We ran HSE06 hybrid DFT on a (100)-oriented surface of Na4InBr5 (No. 87) (14.4 Å thick film) and found that its surface energy per unit area is 0.14 J m⁻². When NaNbRhIn (No. 216) is calculated with BLYP (remark: doubtful), the effective mass of electrons is 0.14 m_e. Measurements on undoped In3GaAs4 (alloy, F-43m) find a band gap of 0.57 eV (13 K, photoluminescence). We ran HSE06 hybrid DFT on B substituting for Ga in In3GaAs4 (Amm2) (1 in 4) and found that its computed largest spacing between adjacent energy levels near the Fermi level is 0.451 eV and its computed HOMO-LUMO energy gap ΔE_HL is 0.451 eV. We ran r2SCAN meta-GGA on the point defect Zn_In (4-fold site) in In3O4 (No. 141) (1 out of 12) and found that its lattice constant a is 6.504 Å, its lattice constant c is 9.205 Å, its mean dopant-site bond length (CN = 4) is 2.073 Å and its relative change in mean atomic volume is -2.659 %. When Pb substituting for Zr in Zr6BI12 (R-3) (1 in 12) is calculated with DFT-LDA (remark: doubtful: the average over energy may be far from the value at the Fermi level itself, and can even change the other way), the density of states within about 0.4 eV of the Fermi energy is 0.150 states/eV per atom. We ran r2SCAN+rVV10 on the point defect Ru_Cu in orthorhombic Cu2GeSe3 (1 out of 10) and found that its density of states within about 0.4 eV of the Fermi energy is 0.256 states/eV per atom. When Zr2Sn2S7Se (No. 6) is calculated with PET-MAD-S 1.6+D3(BJ) (machine-learned potential), the E_f is -1.19 eV/atom. We ran PET-OMat-S (machine-learned potential) on the point defect Sn_Pb in Pb2AlNbO6 (No. 225) (1 out of 8) and found that its substitution energy E_sub is 0.20 eV. We ran BEEF-vdW on a (11-20)-oriented surface of Sr2NiCu (No. 160) (8.3 Å thick film) and found that its density of states within about 0.2 eV of the Fermi energy is 0.739 states/eV per atom. We ran r2SCAN meta-GGA on the neutral point defect Vac_Zn in Zn2PBr (No. 122) (supercell size: 32 atoms, reference: pure elements) and found that its energy of formation is 1.67 eV. We ran DFT (PBEsol) on a (100)-oriented surface of BaAgGa3 (No. 107) (4.5 Å thick film) (remark: doubtful) and found that its density of states within about 0.2 eV of the Fermi energy is 0.674 states/eV per atom. When a (110)-oriented surface of CaY2Se4 (No. 74) (11.6 Å thick film) is calculated with HSEsol+SOC, the ionization potential is 5.74 eV.